First-principles data

[BEEF-vdW] Ba4Ga5LiSe12 in P-421c, No. 114: mean atomic volume = 29 Å³ per atom; vs lab value: volume = 27.35 Å³/atom (93 K, diffraction)
[revPBE+D3] CdCl2-type NiI2 in R-3m (remark: D3 may have made this false): static dielectric constant ε_0 = 15; vs lab value: static permittivity = 8 (in the basal plane, infrared reflectivity)
[DFT-r2SCAN] In6S7 in P21/m: E_form = -0.7 eV per atom
[PBE+D3] B10Ba2O17 in P-1, No. 2: calculated direct band gap = 5.92 eV
[BEEF-vdW] Swarts reagent in Ama2, No. 40: calculated direct band gap = 4.94 eV
[r2SCAN+D4] B3Ba6S12Sb in P21/c, No. 14: a-axis length = 12.926 Å, b lattice parameter = 21.152 Å, c = 8.434 Å, angle between the a and c axes = 101.72 °
[DFT-r2SCAN] manganese(II) aluminate spinel: E_form = -2.9 eV per atom; vs lab value: formation enthalpy = -2100 kJ/mol (298 K, thermochemical tables)
[DFT-HSE06] B2 AlPd in Pm-3m, No. 221: E_form = -1.0 eV per atom; vs lab value: AlPd (phase not stated): formation enthalpy = -39 kcal/mol (298 K)
[HSEsol] CsHoZnTe3 in Cmcm (remark: 4f levels left out): calculated VBM–CBM gap = 2.0 eV; vs lab value: band gap = 2.12 eV (approximate value)
[PBE+D3] calcite-type cadmium(II) carbonate: shear modulus (isotropic average) = 33.8 GPa, isotropic modulus of elasticity E = 90.9 GPa, isotropic Poisson ratio ν = 0.345, C11 = 180 GPa, C12 = 94.4 GPa, C13 = 74.0 GPa
[MS2] palladium(II) iodate in Pbca, No. 61: a-axis length = 6.367 Å, b lattice parameter = 6.267 Å, c = 14.135 Å; vs lab value: a = 5.839, b = 6.037, c = 15.071 Å (293 K, diffraction, on the paper's own axes)
[vdW-DF-cx] GdIn3 in Pm-3m, No. 221: spin magnetic moment μ_S on the gadolinium atom = 7.00 μ_B
[DFT-r2SCAN] monoclinic double perovskite InNbO6Sr2 (remark: of the electrons alone, at long wavelengths): n_max − n_min = 0.00898
[DFT (LDA)] magnesium thioindate in Imma, No. 74: shear modulus (isotropic average) = 27.6 GPa, isotropic modulus of elasticity E = 74.1 GPa, isotropic Poisson ratio ν = 0.340
[r2SCAN, Reuss's bound at 300 K] chalcopyrite CGSe: bulk elastic modulus = 67 GPa; vs lab value: bulk modulus = 71 GPa (chalcopyrite)
[HSE06+D3] o-C3Fe7 in Pnma, No. 62 (remark: perhaps far from converged in the k-mesh): C33 = 336 GPa, C44 = 37.7 GPa, C66 = 81.1 GPa